DFT results

compound & space group & case & functional & result & experimental value \\
\hline
IrMoNiSi2 & #57 & - & DFT (r2SCAN) & calculated bandgap 0.00 eV & - \\
ordered PrMn2Ge0.25Si0.75C & #6 & (40-1) face & DFT (r2SCAN) & specific surface energy 1.74 J m⁻² & - \\
CF7Y & #4 & - & r2SCAN+rVV10 & formation enthalpy -3.12 eV/atom & - \\
Cs2CuInCl6 & Fm-3m & - & hybrid DFT (HSE06) & calculated bandgap 1.53 eV & - \\
O4V2Zr & #91 & - & r2SCAN+U & volume per atom 11.6 Å³ per atom & - \\
NiSe4 & #4 & - & r2SCAN+rVV10 & volume per atom 22.0 Å³ per atom & - \\
silicon(IV) oxide (SiO2) & #12 & - & DFT (r2SCAN) & volume per atom 11.8 Å³ per atom & SiO2 (P3221): volume = 12.56 Å³/atom (diffraction) \\
Al2CrS4 & #227 & - & DFT (r2SCAN) & net magnetization 0.57 μ_B/atom & - \\